Crystal; Space group; Case; Theory; Volume [Å³/atom]; observed
corundum-type Ti2O3; R-3c; -; MACE-MPA-0 (machine-learned potential); 10.6; volume 10.53 Å³/atom (diffraction)
trigonal AgCu; P3m1; -; PET-OMAD-S (machine-learned potential); 14.2; -
Ni3Ag3Sn2; Pm; +1% biaxial strain in the (001) plane; DFT (PBEsol); 15.4; -
InGa5Al2N8; P-42m; -; DFT (PBEsol); 11.6; -
monoclinic Ag2CuSn; Pm; +1.2% equibiaxial strain in (001); DFT (PBEsol); 16.9; -
trigonal FeNi3Si2; P-3m1; external pressure of 12 GPa; MACE-MPA-0 (machine-learned potential); 10.3; -
hexagonal AlB2N3; P6_3mc; +1% equibiaxial strain in (0001); DFT-LDA; 7.4; -
rhombohedral ordered Mg0.2Zn0.8S0.6Se0.4; R3m; -; PET-MAD-S 1.6 (machine-learned potential); 21.5; -
tetragonal Hg7S5Se2; I-4m2; -; Stillinger-Weber (force field); 25.9; -
tetragonal PdPt; I4_1/amd; -; DFT (PBE); 15.4; -
monoclinic CdCu3O4; Pm; -; DFT (PBEsol); 11.8; -
Sr2HfPbO6; Pmm2; -; MACE-MPA-0 (machine-learned potential); 15.1; -
tetragonal BiNbO6Pb2; P4/mmm; external pressure of 2 GPa; DFT (PBEsol); 14.8; -
WC-type CTa; -; -; DFT (PBE); 11.6; CTa (Fm-3m): volume 11.04 Å³/atom (diffraction)
Cs2RbBiF6; Fm-3m; -; PET-OMat-S (machine-learned potential); 24.8; volume 22.96 Å³/atom (diffraction)
tetragonal AlGeLa; I4_1md; +1.5% strain applied along the [110] axis; DFT (PBE); 24.0; unstrained AlGeLa (I41md): volume 23.23 Å³/atom (diffraction)